Calculated properties

Within r²SCAN+D4, HfTeSe$_{4}$ in Cmc2$_{1}$, no. 36 is found to have a total magnetic moment per atom of 0.00 μ_B/atom.
Within r²SCAN+rVV10, Bi$_{15}$AuGe$_{16}$Te$_{48}$ in C2, no. 5 is found to have an incompressibility of 23 GPa.
Within r2SCAN, ReBe$_{16}$Sn$_{7}$Ge$_{8}$As$_{32}$ in P$\bar{4}$, no. 81 is found to have a formation enthalpy of -0.20 eV atom⁻¹.
Within G0W0 from r²SCAN, with the vacuum from r²SCAN, the (010) surface of Mg2ZrO4 in Pbam is found to have a G0W0 electron affinity of 1.49 eV and a G0W0 ionization potential of the most stable surface of 8.05 eV.
Within HSE06, thortveitite-type In2Ge2O7 in C2/m is found to have a calculated direct band gap of 3.82 eV and a calculated fundamental gap including spin–orbit effects of 3.82 eV. When it is measured, the band gap is 4.43 eV.
Bi$_{2}$MgTe$_{4}$ in R$\bar{3}$m, no. 166 was studied in vdW-DF-cx, where its density ρ equals 7.10 g/cm^3 and its E$_{hull}$ (compound itself excluded from the hull) equals 2 meV/atom.
Within r2SCAN, ScIrSi$_{2}$ in Pnma, no. 62 is found to have a V/N of 16.7 A^3/atom.
Ac$_{2}$Ga$_{2}$Te in R$\bar{3}$m, no. 166 was studied in r²SCAN+rVV10, where its density ρ equals 7.83 g/cm^3, its E$_{hull}$ (compound itself excluded from the hull) equals -48 meV/atom, its atomization energy per atom equals 4.46 eV atom⁻¹ and its N(E$_{F}$) equals 0.22 per eV per atom.
Within r2SCAN, Au$_{2}$Al in Pnnm, no. 58 is found to have a rigidity modulus of 30 GPa and a Young's modulus of elasticity of 85 GPa.
Within r2SCAN, the (100) Ba$_{2}$SrSeO$_{6}$ surface in Fm$\bar{3}$m, no. 225 is found to have an E$_{surf}$ of 0.86 J/m².
Within r²SCAN+U+rVV10, BaY$_{2}$NiO$_{5}$ in Immm, no. 71 is found to have a calculated bandgap energy of 2.62 eV. In the lab, it shows a band gap of 2.3 eV (photoemission and inverse photoemission).
Ca2Pd2In in C2/c was studied in r2SCAN, where its V/N equals 22.9 A^3/atom.
Within r2SCAN, the (11$\bar{2}$0) Ca$_{2}$Zn$_{7}$ surface in R$\bar{3}$m, no. 166 is found to have an E$_{surf}$ of 1.00 J/m².
the (112) YPd$_{2}$O$_{4}$ surface in I4$_{1}$/a, no. 88 was studied in r2SCAN, where its E$_{surf}$ equals 1.68 J/m².
Within r²SCAN, harmonic, TiNb$_{3}$N$_{4}$ in Pm$\bar{3}$m, no. 221 is found to have a lowest Γ-point optical phonon frequency (r2SCAN, negative if imaginary) of -199 cm^-1, a highest Γ-point phonon frequency without LO-TO splitting (r2SCAN) of 495 cm^-1, a lowest cell-doubling phonon frequency (r2SCAN, negative if imaginary) of -120 cm^-1, a max. imag. phonon freq. (r2SCAN, listed as negative, 0 if none) of -199 cm^-1 and a maximum phonon energy ħω_max (r²SCAN) of 607 cm^-1.
Ni$_{5}$B$_{3}$ in I4/mcm, no. 140 was studied in r2SCAN (remark: another defect is cheaper), where its lowest antisite pair formation energy equals 2.32 eV.
Within r2SCAN, Zn$_{2}$SnS$_{4}$ in I$\bar{4}$2m, no. 121 (remark: no self-trapped carrier was found) is found to have a STH binding energy of 0.00 eV.
tantalum(V) nitride (Ta$_{3}$N$_{5}$) in Cmcm, no. 63 was studied in HSE06, where its calculated bandgap energy equals 2.26 eV.
ZrVN in P4/nmm, no. 129 (compare: mixture) was studied in BEEF-vdW against the same mixture relaxed again, where its ΔE vs. competing-phase mixture (BEEF-vdW) equals -35 meV/atom.
Within PBEsol, the (301) Zr$_{5}$N$_{2}$ surface in C2/c, no. 15 is found to have an E$_{surf}$ of 2.24 J/m².
Within r²SCAN+rVV10, FeZrF$_{6}$ in R$\bar{3}$, no. 148 is found to have a formation enthalpy of -3.40 eV atom⁻¹.
Within r2SCAN, MgIn$_{2}$N$_{2}$ in P6$_{3}$/mmc, no. 194 is found to have a V/N of 14.5 A^3/atom.
Within r2SCAN, ErMgNi in Cmcm, no. 63 (remark: 4f moments left out) is found to have a total magnetic moment per atom of 0.00 μ_B/atom.
Within HSE06, BaSr4O5 in R-3m is found to have a total magnetic moment per atom of 0.00 μ_B/atom.
Within r²SCAN+rVV10, the (011) Ba$_{3}$In$_{4}$Bi$_{4}$ surface in Immm, no. 71 is found to have a work function of 2.91 eV.
Sc$_{3}$Al$_{5}$O$_{12}$ in Ia$\bar{3}$d, no. 230 was studied in HSE06, where its total magnetic moment per atom equals 0.00 μ_B/atom.
Within r²SCAN, against HSE06's band edges, a Co$_\text{i}$ center in LaAl$_{3}$O$_{6}$ in C2/c, no. 15 is found to have a donor ionisation energy (E$_{C}$ − E$_{D}$) of 1.24 eV, an E$_{A}$ − E$_{V}$ of 5.15 eV and a min(E$_{T}$ − E$_{V}$, E$_{C}$ − E$_{T}$) for the deepest defect level of 2.73 eV.
Within RPBE, the (111) FeCo$_{4}$Al$_{3}$ surface in P4/mmm, no. 123 is found to have an E$_{surf}$ of 2.16 J/m².
Within r²SCAN+rVV10, TiV$_{2}$O$_{4}$ in C2/m, no. 12 is found to have an incompressibility of 167 GPa.
the (11$\bar{2}$1) Sc$_{3}$Tc surface in P6$_{3}$/mmc, no. 194 was studied in r²SCAN+rVV10, where its E$_{surf}$ equals 1.39 J/m².
Within HSE06, NaBi$_{5}$O$_{8}$ in P$\bar{1}$, no. 2 is found to have a calculated bandgap energy of 3.24 eV.
Within a thermal average over PBEsol's bands (fitted to HSE06's), scheelite-type barium molybdate in I4$_{1}$/a, no. 88 (carriers: electrons) (remark: not converged) is found to have a m*$_{cond}$ (electrons, HSE06 bands) of 2.908 m_0.